Calculated properties

MgZn5O6 (space group P3m1), +1% biaxial strain parallel to (0001) by PBE+D3 => calculated band gap 1.25 eV
GaAl2N3 (space group Cm), +1.2% biaxial strain parallel to (001) by PBE => calculated band gap 3.04 eV; vs measured: GaAl2N3 (alloy, P63mc): band gap = 4.87 eV (film, optical transmittance and reflectance)
marcasite-type FeP2 (space group Pnnm) by HSE06 => calculated band gap 1.74 eV; vs measured: band gap = 0.4 eV (C18)
tetragonal TaRu, +1% biaxial strain parallel to (110) by revTPSS => calculated band gap 0.00 eV